Simulation summary

tetragonal ZnTl2Se4 (space group I-4), cell parameters taken from ZnIn2Se4 | r²SCANh | calculated band gap 1.1 eV
hexagonal Sc2Cd (space group P63/mmc) | r²SCAN-L | calculated band gap 0.0 eV
antiperovskite Lu3AlC | HSEsol | calculated band gap 0.0 eV
LiCu3TiSe4 (space group P-43m) | HISS | calculated band gap 2.6 eV [lab value: band gap = 1.86 eV (powder, diffuse reflectance)]
cubic Hf2RuCu (space group Fm-3m), -0.8% [110] uniaxial strain | r²SCAN+SOC | calculated band gap 0.0 eV
tetragonal Sr2CaMgO4 (space group I-4m2) | evGW0@PBEsol | calculated band gap 5.6 eV
cubic ScPtAgIn (space group F-43m) | HSE06 | calculated band gap 0.0 eV
W2B (space group I4/mcm), +1.5% biaxial strain in the (110) plane | HSE06 | calculated band gap 0.0 eV [lab value: unstrained W2B (I4/mcm): band gap = 0 eV (a metal, no gap)]